Task: estimate the r2SCAN result for Ta2SbO6F (space group Imma).
Answer: mean atomic volume 14 Å^3/atom

Q: What does r2SCAN give for RuN2 (space group Pnnm)?
A: The mean atomic volume is 9 Å^3/atom.

Task: estimate the r2SCAN result for ordered MgTe₀.₂₅Se₀.₇₅ (space group R3m, rhombohedral).
Answer: mean atomic volume 28 Å^3/atom

Task: estimate the HSE06+D3 result for β-GeS2 (space group P21/c).
Answer: mean atomic volume 25 Å^3/atom
As measured, it has a volume of 25.78 Å³/atom (diffraction).

Q: What does r2SCAN+rVV10 give for PmHg₂Te (space group Cmcm, orthorhombic)?
A: The mean atomic volume is 27 Å^3/atom.

Q: What does r2SCAN give for RuP (ruthenium monophosphide) (space group P2₁/c, monoclinic)?
A: The mean atomic volume is 13 Å^3/atom.

Task: estimate the r2SCAN+rVV10 result for Ca₂Mg₂CuAs₃ (space group P6₃/mmc, hexagonal).
Answer: mean atomic volume 22 Å^3/atom

Q: What does r2SCAN+rVV10 give for Bi₃GeS₆ (space group Cmc2₁, orthorhombic)?
A: The mean atomic volume is 25 Å^3/atom.

Q: What does HSE06 give for Sc₂GeP (space group Cmcm, orthorhombic)?
A: The mean atomic volume is 19 Å^3/atom.

Task: estimate the r2SCAN+rVV10 result for SrIn₂P₂ (space group P6₃/mmc, hexagonal).
Answer: mean atomic volume 26 Å^3/atom
When it is measured, the volume is 25.86 Å³/atom (90 K, diffraction).

Q: What does r2SCAN give for η-AuSn₄ (space group Ccce, orthorhombic)?
A: The mean atomic volume is 25 Å^3/atom.
As measured, AuSn4 (Aea2) has a volume of 24.84 Å³/atom (diffraction).

Task: estimate the r2SCAN result for Ba₂GaGe (space group Amm2, orthorhombic).
Answer: mean atomic volume 34 Å^3/atom

Q: What does r2SCAN+rVV10 give for ordered As₂Te₁.₅S₁.₅ (space group P2₁/m, monoclinic)?
A: The mean atomic volume is 26 Å^3/atom.

Task: estimate the r2SCAN+rVV10 result for NaBaTeF (space group P4/nmm).
Answer: mean atomic volume 27 Å^3/atom

Q: What does HSE06 give for K₂Pt(CN)₄ (dipotassium tetracyanoplatinate) (space group Pccn, orthorhombic)?
A: The mean atomic volume is 21 Å^3/atom.
When it is measured, the volume is 19.88 Å³/atom (diffraction).

Task: estimate the r2SCAN result for AgZn₂InS₄ (space group I4̄, tetragonal).
Answer: mean atomic volume 22 Å^3/atom